## wurtzite beryllium telluride [#186]
r²SCAN results
computed band gap: 2.57 eV
experiment: BeTe (zincblende, F-43m): band gap = 2.7 eV